{"compound": "monoclinic Y₂Se₃", "space_group": "No. 12", "system": "+1.5% biaxial strain parallel to (001)", "method": "DFT (PBEsol)", "lowest optical phonon at the zone centre (negative if imaginary) [cm⁻¹]": 73.58}
{"compound": "rhombohedral TiSiC₂", "space_group": "No. 160", "method": "DFT (PBEsol)", "lowest optical phonon at the zone centre (negative if imaginary) [cm⁻¹]": 164.2, "mean electronic relative permittivity": 13.28, "long-wavelength refractive index (mean over directions)": 3.644}
{"compound": "monoclinic WMoNi₂", "space_group": "No. 6", "method": "DFT (PBEsol)", "lowest optical phonon at the zone centre (negative if imaginary) [cm⁻¹]": 109.2, "electron-phonon coupling constant λ": 0.526, "electrons' mean free path at 300 K [nm]": 4.249}
{"compound": "SnSSe", "space_group": "P21/m", "method": "rev-vdW-DF2", "lowest optical phonon at the zone centre (negative if imaginary) [cm⁻¹]": 61.04}
{"compound": "rhombohedral In₂B₅N₆P", "space_group": "No. 160", "method": "DFT (PBEsol)", "lowest optical phonon at the zone centre (negative if imaginary) [cm⁻¹]": 55.67}
{"compound": "tetragonal Ta₃Cr", "space_group": "No. 123", "system": "+1% biaxial strain parallel to (100)", "method": "HSE06 hybrid DFT", "lowest optical phonon at the zone centre (negative if imaginary) [cm⁻¹]": 80.08}
{"compound": "rhombohedral InSbTe₃", "space_group": "No. 160", "system": "strained +1.5% in shear between [11̄00] and [0001]", "method": "r2SCAN+D3(BJ)", "lowest optical phonon at the zone centre (negative if imaginary) [cm⁻¹]": 34.51}
{"compound": "TiMnIrSn", "space_group": "F-43m", "method": "HSE06 hybrid DFT", "lowest optical phonon at the zone centre (negative if imaginary) [cm⁻¹]": 194.5}
{"compound": "tetragonal Ca₂OTe", "space_group": "No. 129", "method": "MACE-MPA-0 (machine-learned potential)", "lowest optical phonon at the zone centre (negative if imaginary) [cm⁻¹]": 55.34}
{"compound": "Cs2Li3I5", "space_group": "C2/m", "system": "at 8 GPa", "method": "DFT (PBEsol)", "lowest optical phonon at the zone centre (negative if imaginary) [cm⁻¹]": 36.19, "mean electronic relative permittivity": 4.397, "long-wavelength refractive index (mean over directions)": 2.097}
{"compound": "tetragonal Co₂PdPt₅", "space_group": "No. 139", "method": "EAM (force field)", "lowest optical phonon at the zone centre (negative if imaginary) [cm⁻¹]": 68.29}
{"compound": "TaAsO5", "space_group": "P4/nmm", "system": "-2.4% uniaxial strain along [110]", "method": "r2SCAN meta-GGA", "lowest optical phonon at the zone centre (negative if imaginary) [cm⁻¹]": -92.63, "mean electronic relative permittivity": 3.928, "long-wavelength refractive index (mean over directions)": 1.982}
{"compound": "LaAu5", "space_group": "F-43m", "method": "DFT (PBEsol)", "lowest optical phonon at the zone centre (negative if imaginary) [cm⁻¹]": 34.34, "electron-phonon coupling constant λ": 0.487, "electrons' mean free path at 300 K [nm]": 4.438}
{"compound": "tetragonal CdGa₂S₄", "space_group": "No. 111", "method": "N12", "lowest optical phonon at the zone centre (negative if imaginary) [cm⁻¹]": 69.90, "mean electronic relative permittivity": 5.418, "long-wavelength refractive index (mean over directions)": 2.328, "birefringence (extraordinary less ordinary index)": -0.036, "experiment": "CdGa2S4 (I-4): refractive index = 2.3 (in the basal plane); CdGa2S4 (I-4): electronic permittivity = 6.2 (along c, 300 K)"}
{"compound": "trigonal Ca₂Au₂AsSb", "space_group": "No. 156", "method": "HSE06 hybrid DFT", "lowest optical phonon at the zone centre (negative if imaginary) [cm⁻¹]": 43.50}
{"compound": "hcp Ag", "system": "+1% biaxial strain parallel to (112̄0)", "method": "DFT (PBEsol)", "lowest optical phonon at the zone centre (negative if imaginary) [cm⁻¹]": 63.08}
{"compound": "HgTe", "space_group": "F-43m", "system": "-1% uniaxial strain along [110]", "method": "DFT (PBEsol)", "lowest optical phonon at the zone centre (negative if imaginary) [cm⁻¹]": 109.7}
{"compound": "tetragonal Ti₂MnIr₂CuGa₂", "space_group": "No. 115", "method": "r2SCAN meta-GGA", "lowest optical phonon at the zone centre (negative if imaginary) [cm⁻¹]": 99.27}
{"compound": "Pb5S4Se", "space_group": "R3m", "system": "on the lattice of Hg5S4Se", "method": "DFT (PBEsol)", "lowest optical phonon at the zone centre (negative if imaginary) [cm⁻¹]": -56.98}
{"compound": "1T-VSe₂", "space_group": "No. 164", "method": "rVV10", "lowest optical phonon at the zone centre (negative if imaginary) [cm⁻¹]": 135.5}
{"compound": "tetragonal Mn₂FeAl₃", "space_group": "No. 123", "system": "strained +2.25% in shear between [001] and [110]", "method": "r2SCAN meta-GGA", "lowest optical phonon at the zone centre (negative if imaginary) [cm⁻¹]": 149.2}
{"compound": "MoNiCu", "space_group": "P-6m2", "method": "DFT (PBEsol)", "lowest optical phonon at the zone centre (negative if imaginary) [cm⁻¹]": 113.0}
{"compound": "beta-MoB2", "space_group": "R-3m", "method": "DFT (PBEsol)", "lowest optical phonon at the zone centre (negative if imaginary) [cm⁻¹]": 193.9}
{"compound": "ilmenite-type NiTiO₃", "system": "uniaxial strain ε = -1% along [0001]", "method": "rigid-ion Morse (force field)", "remark": "not the ground state", "lowest optical phonon at the zone centre (negative if imaginary) [cm⁻¹]": 166.9}
{"compound": "orthorhombic CuInS₂", "space_group": "No. 31", "method": "PET-OMAD-S (machine-learned potential)", "lowest optical phonon at the zone centre (negative if imaginary) [cm⁻¹]": 48.10, "mean lattice thermal conductivity at 300 K [W/(m K)]": 3.657, "mean lattice thermal conductivity at 300 K with a single isotope of each element [W/(m K)]": 3.666, "experiment": "CuInS2 (chalcopyrite, I-42d): thermal conductivity = 0.037 W/(cm K)"}
{"compound": "rhombohedral CdGaSbSe", "space_group": "No. 160", "system": "in the CdGaAsSe lattice", "method": "r2SCAN meta-GGA", "lowest optical phonon at the zone centre (negative if imaginary) [cm⁻¹]": 27.28}
{"compound": "orthorhombic Ti₂TaSn", "space_group": "No. 63", "method": "DFT (PBEsol)", "lowest optical phonon at the zone centre (negative if imaginary) [cm⁻¹]": 95.14}
{"compound": "TlSe-type TlInTe₂", "system": "4.5 GPa", "method": "DFT (PBEsol)", "remark": "doubtful: differences from other cells or methods may come from unequal k-meshes, smearings or other settings", "lowest optical phonon at the zone centre (negative if imaginary) [cm⁻¹]": 31.21}
{"compound": "monoclinic CaSb₂S₃O", "space_group": "No. 8", "method": "r2SCAN meta-GGA", "lowest optical phonon at the zone centre (negative if imaginary) [cm⁻¹]": -93.47, "mean electronic relative permittivity": 6.065, "long-wavelength refractive index (mean over directions)": 2.463}
{"compound": "TaTiMn", "space_group": "Imma", "method": "DFT (PBEsol)", "remark": "doubtful: it relaxed to a cell whose proportions differ from the given one's by over 8%", "lowest optical phonon at the zone centre (negative if imaginary) [cm⁻¹]": 111.3}
{"compound": "tetragonal ScNbMn₂", "space_group": "No. 123", "method": "r2SCAN meta-GGA", "lowest optical phonon at the zone centre (negative if imaginary) [cm⁻¹]": 115.1}
{"compound": "hexagonal FrAlTe₂", "space_group": "No. 194", "method": "DFT (PBEsol)", "lowest optical phonon at the zone centre (negative if imaginary) [cm⁻¹]": 28.51}